Calculations on monoclinic YC2 (#12) with N12 yield a density of states within about 0.2 eV of the Fermi level of 0.115 states/eV per atom. Calculations on orthorhombic La2Al3Ga (#25) with OFR2 (remark: doubtful) yield a density of states within about 0.2 eV of the Fermi level of 0.606 states/eV per atom. Calculations on tetragonal BaFe2PAs (#107) (uniaxial strain ε = +1.5% along [100]) with WC yield a density of states within about 0.2 eV of the Fermi level of 0.575 states/eV per atom. With PBEsol+SOC, we obtain for tetragonal PdNiGe (#129) (+1.5% equibiaxial strain in (110)) a density of states within about 0.2 eV of the Fermi level of 0.186 states/eV per atom. Calculations on NbWSiP (Imm2) with DFT-LDA yield a density of states within about 0.2 eV of the Fermi level of 0.169 states/eV per atom and a mean Fermi velocity of 3.736 10⁵ m/s. With HSE06 hybrid DFT, we obtain for tetragonal Zr3Sc2Zn (#123) a density of states within about 0.2 eV of the Fermi level of 0.946 states/eV per atom, a shear modulus (Hill average) of 36.63 GPa, a Young's modulus (Hill average) of 95.51 GPa, an elastic constant C11 of 128.9 GPa, an elastic constant C12 of 45.67 GPa and an elastic constant C13 of 68.39 GPa. With HSE06 hybrid DFT, we obtain for L10 FePt (#123) (constrained to the RuPt lattice) a density of states within about 0.2 eV of the Fermi level of 0.420 states/eV per atom, a spin polarisation near the Fermi level of -44.48 % and a largest spin moment on one atom of 3.503 μB. Measurements on FePt (P4/mmm) find an ordered moment of 2.8 μB (for Fe, by neutron diffraction, on a bulk sample). Calculations on hexagonal CaAu3B (#187) with r2SCAN meta-GGA yield a density of states within about 0.2 eV of the Fermi level of 0.354 states/eV per atom, a Drude plasma energy (mean over directions) of 6.115 eV, a Drude plasma energy (in the basal plane) of 5.106 eV, a Drude plasma energy (along c) of 7.749 eV, a resistivity times mean free path, ρλ (mean over directions) of 12.03 10⁻¹⁶ Ω m² and a resistivity times mean free path, ρλ (in the basal plane) of 15.87 10⁻¹⁶ Ω m². With r2SCAN meta-GGA, we obtain for rhombohedral BaIrF6 (#166) a density of states within about 0.2 eV of the Fermi level of 0.695 states/eV per atom and a spin polarisation near the Fermi level of -99.97 %. Calculations on tetragonal In3Sc2Au2Zn (#115) (constrained to the Mg3Sc2Au2Zn lattice) with DFT (PBEsol) yield a density of states within about 0.2 eV of the Fermi level of 0.470 states/eV per atom. Calculations on Ba2RuAgC (P4/mmm) with optB88-vdW (remark: doubtful) yield a density of states within about 0.2 eV of the Fermi level of 0.597 states/eV per atom. With DFT (PBEsol), we obtain for hexagonal Mg3Y3AgSi2 (#189) a density of states within about 0.2 eV of the Fermi level of 0.340 states/eV per atom, a shear modulus (Hill average) of 51.35 GPa, a Young's modulus (Hill average) of 125.3 GPa, an elastic constant C11 of 134.0 GPa, an elastic constant C12 of 29.66 GPa and an elastic constant C13 of 57.84 GPa. Calculations on tetragonal LaAuZnGa2 (#119) (constrained to the LaCuZnGa2 lattice) with r2SCAN meta-GGA yield a density of states within about 0.2 eV of the Fermi level of 0.331 states/eV per atom. Calculations on cubic Sc2IrAg (#225) with DFT (PBEsol) yield a density of states within about 0.2 eV of the Fermi level of 0.604 states/eV per atom, a mean Fermi velocity of 4.722 10⁵ m/s, a shear modulus (Hill average) of 41.25 GPa, a Young's modulus (Hill average) of 112.3 GPa, an elastic constant C11 of 170.6 GPa and an elastic constant C12 of 116.5 GPa. Calculations on Mo3WN2 (Pmm2) (-1% uniaxial strain along [001]) with MN15-L yield a density of states within about 0.2 eV of the Fermi level of 0.345 states/eV per atom. With r2SCAN+SOC, we obtain for monoclinic PtAl6 (#12) a density of states within about 0.2 eV of the Fermi level of 0.312 states/eV per atom. With r2SCAN meta-GGA, we obtain for orthorhombic Pt5Ag (#65) a density of states within about 0.2 eV of the Fermi level of 1.026 states/eV per atom. With DFT-LDA, we obtain for L12 HfPt3 a density of states within about 0.2 eV of the Fermi level of 0.074 states/eV per atom. With DFT-LDA, we obtain for Ag2InGa (P4/mmm) a density of states within about 0.2 eV of the Fermi level of 0.333 states/eV per atom. Calculations on tetragonal Au4GeBi2S (#121) (constrained to the In4GeBi2S lattice) with HSE06 hybrid DFT yield a density of states within about 0.2 eV of the Fermi level of 0.583 states/eV per atom. Calculations on trigonal Lu2N (#164) with HSE06 hybrid DFT yield a density of states within about 0.2 eV of the Fermi level of 0.707 states/eV per atom and a mean Fermi velocity of 3.289 10⁵ m/s. With optB86b-vdW, we obtain for trigonal AuGeSb (#156) a density of states within about 0.2 eV of the Fermi level of 0.460 states/eV per atom and a mean Fermi velocity of 11.24 10⁵ m/s. With HSE12, we obtain for tetragonal MnPd5P (#123) a density of states within about 0.2 eV of the Fermi level of 0.192 states/eV per atom, a spin polarisation near the Fermi level of 31.51 % and a largest spin moment on one atom of 4.581 μB. Calculations on 2H-TaSe2 (P63/mmc) (+1.6% uniaxial strain along [1-100], other dimensions held) with SCAN yield a density of states within about 0.2 eV of the Fermi level of 0.795 states/eV per atom. With DFT-LDA, we obtain for ZrTiSb (P4/nmm) a density of states within about 0.2 eV of the Fermi level of 0.640 states/eV per atom. Calculations on hexagonal Hf3CuAl3Si2 (#189) with DFT (PBEsol) yield a density of states within about 0.2 eV of the Fermi level of 0.336 states/eV per atom, a shear modulus (Hill average) of 79.57 GPa, a Young's modulus (Hill average) of 201.0 GPa, an elastic constant C11 of 228.4 GPa, an elastic constant C12 of 102.6 GPa and an elastic constant C13 of 97.65 GPa. With r2SCAN meta-GGA, we obtain for monoclinic B4N2AsP (#6) (at 1.5 GPa) a density of states within about 0.2 eV of the Fermi level of 0.013 states/eV per atom. With DFT (PBEsol), we obtain for tetragonal HfZrRu2As2 (#115) a density of states within about 0.2 eV of the Fermi level of 1.173 states/eV per atom, a shear modulus (Hill average) of 50.94 GPa, a Young's modulus (Hill average) of 138.5 GPa, an elastic constant C11 of 232.7 GPa, an elastic constant C12 of 126.1 GPa and an elastic constant C13 of 132.7 GPa. With r2SCAN meta-GGA, we obtain for cubic MnAlTe (#216) (remark: not the ground state) a density of states within about 0.2 eV of the Fermi level of 0.597 states/eV per atom, a mean Fermi velocity of 3.691 10⁵ m/s, a spin polarisation near the Fermi level of -84.72 % and a largest spin moment on one atom of 4.267 μB. With r2SCAN meta-GGA, we obtain for Al2LaZn3 (P6/mmm) a density of states within about 0.2 eV of the Fermi level of 0.474 states/eV per atom, a Drude plasma energy (mean over directions) of 5.270 eV, a Drude plasma energy (in the basal plane) of 5.231 eV, a Drude plasma energy (along c) of 5.348 eV, a resistivity times mean free path, ρλ (mean over directions) of 12.75 10⁻¹⁶ Ω m² and a resistivity times mean free path, ρλ (in the basal plane) of 12.77 10⁻¹⁶ Ω m². With r2SCAN meta-GGA, we obtain for trigonal Ti3VC2As2 (#156) (constrained to the Ti3VC2Sb2 lattice) a density of states within about 0.2 eV of the Fermi level of 0.486 states/eV per atom. Calculations on rock-salt ZrN (uniaxial strain ε = +1.5% along [111]) with vdW-DF3-opt1 yield a density of states within about 0.2 eV of the Fermi level of 0.332 states/eV per atom, a mean Fermi velocity of 10.01 10⁵ m/s, an energy relative to the unstrained cell of 2.577 meV/atom and a uniaxial stress, positive in tension of 4.728 GPa.